First-principles data

Al₄PAs₃ (space group Pmm2), (001) plane strained biaxially by -0.8% by r²SCAN (remark: doubtful) → hole conductivity effective mass (directional harmonic mean) 0.294 m_0
ScInO₃ (space group C2/m), same cell size and shape as InGaO₃ by r²SCAN → hole conductivity effective mass (directional harmonic mean) 2.212 m_0
BeCd₄Te₅ (space group R3m) by AM05 → hole conductivity effective mass (directional harmonic mean) 0.200 m_0
ZrHf₃O₈ (space group P1), same cell size and shape as ZrTi₃O₈ by LDA+U → hole conductivity effective mass (directional harmonic mean) 1.797 m_0
Hf₂S₃O (space group P2₁), (001) plane strained biaxially by -1.2% by PBE → hole conductivity effective mass (directional harmonic mean) 0.537 m_0, E_strained − E_unstrained 3.013 meV/atom, average in-plane normal stress (+ tensile, − compressive) -2.060 GPa
cubic cesium lead bromide, +1.5% shear, axes [001] and [110] by PBEsol → hole conductivity effective mass (directional harmonic mean) 0.137 m_0, E_strained − E_unstrained 0.114 meV/atom, shear stress 0.059 GPa; vs experiment: unstrained CsPbBr3 (Pnma): hole mass 0.24 m_e (single crystal, angle-resolved photoelectron spectroscopy)
Sc₂Bi₂SeTe₅, two-dimensional crystal by PBEsol → hole conductivity effective mass (directional harmonic mean) 0.265 m_0
GeSi3 (space group P3m1) by r²SCAN → hole conductivity effective mass (directional harmonic mean) 0.214 m_0
Ag₃NaI₄ (space group P4̄3m), (001) plane strained biaxially by -1.5% by PBEsol → hole conductivity effective mass (directional harmonic mean) 0.520 m_0, E_strained − E_unstrained 0.751 meV/atom, average in-plane normal stress (+ tensile, − compressive) -0.209 GPa
SnSi₂Ge₃ (space group I4̄m2) by PBE (remark: doubtful: the gap is so narrow that the bands may be inverted) → hole conductivity effective mass (directional harmonic mean) 0.057 m_0
Ruddlesden-Popper strontium orthostannate (space group I4/mmm), (100) plane strained biaxially by +2% by vdW-DF-cx → hole conductivity effective mass (directional harmonic mean) 1.361 m_0
GeSn₅N₈ (space group F4̄3m) by r²SCAN (remark: doubtful) → hole conductivity effective mass (directional harmonic mean) 0.763 m_0
YGaN2 (space group R-3m) by PBE → hole conductivity effective mass (directional harmonic mean) 0.668 m_0
barium aluminum niobate (space group Fm3̄m) by PBEsol → hole conductivity effective mass (directional harmonic mean) 1.172 m_0, VRH shear modulus G 103.4 GPa, Young's modulus (Voigt–Reuss–Hill average) 258.9 GPa, Hill-averaged Poisson ratio 0.252, longitudinal sound velocity vl (polycrystalline) 6.935 km/s
α-PbO (space group P4/nmm) by r²SCAN+SOC → hole conductivity effective mass (directional harmonic mean) 2.759 m_0
Ga₂In₂SSe₃ (space group P3m1) by PBE+D3(BJ) → hole conductivity effective mass (directional harmonic mean) 0.177 m_0
monoclinic InGaO3 (space group C2/m), at 10 GPa by PBE (remark: doubtful) → hole conductivity effective mass (directional harmonic mean) 2.586 m_0
MoWO₄ (space group Cm), 1.5 GPa by LDA → hole conductivity effective mass (directional harmonic mean) 0.398 m_0
magnesium metagermanate (space group C2/m), +3% biaxial (001) strain at constant perpendicular cell length by PBEsol (remark: doubtful) → hole conductivity effective mass (directional harmonic mean) 2.829 m_0
ZrHfGeO₆ (space group P3m1) by PBE → hole conductivity effective mass (directional harmonic mean) 0.991 m_0
alpha-aluminium phosphate by PBEsol (remark: doubtful) → hole conductivity effective mass (directional harmonic mean) 3.774 m_0
GeSi₇C₈ (space group Cm) by GFN1-xTB (tight binding) → hole conductivity effective mass (directional harmonic mean) 1.058 m_0
BaFCl (space group P4/nmm), (100) plane strained biaxially by -1.5% by PW91 → hole conductivity effective mass (directional harmonic mean) 1.394 m_0
BaSrMn2O6 (space group P-6m2) by PBE (remark: not the ground state; doubtful: the gap is so narrow that the bands may be inverted) → hole conductivity effective mass (directional harmonic mean) 3.014 m_0
MnSiN2 (space group Pna21) by PBEsol → hole conductivity effective mass (directional harmonic mean) 1.202 m_0, maximum site-projected spin moment 3.906 μB
Sb₂OTe₂, two-dimensional crystal, ε_biax = -1.5% in plane by PBE+D3(BJ) → hole conductivity effective mass (directional harmonic mean) 0.457 m_0
B4P2AsSb (space group Pmm2) by GLLB-SC → hole conductivity effective mass (directional harmonic mean) 0.270 m_0
BST50 (space group Fm3̄m), +1.5% axial strain in the [111] direction by PBEsol (remark: doubtful) → hole conductivity effective mass (directional harmonic mean) 1.137 m_0
HfAl₂SrO₆ (space group I4̄2m) by PBEsol → hole conductivity effective mass (directional harmonic mean) 0.973 m_0
ZrHf₄Se₁₀, two-dimensional crystal by PBEsol → hole conductivity effective mass (directional harmonic mean) 0.163 m_0
potassium disilicate (space group I4₁/a) by PBEsol (remark: doubtful) → hole conductivity effective mass (directional harmonic mean) 5.608 m_0
SnK₂GeCl₆ (space group Pm), (100) plane strained biaxially by +1.5% by r²SCAN (remark: doubtful) → hole conductivity effective mass (directional harmonic mean) 0.932 m_0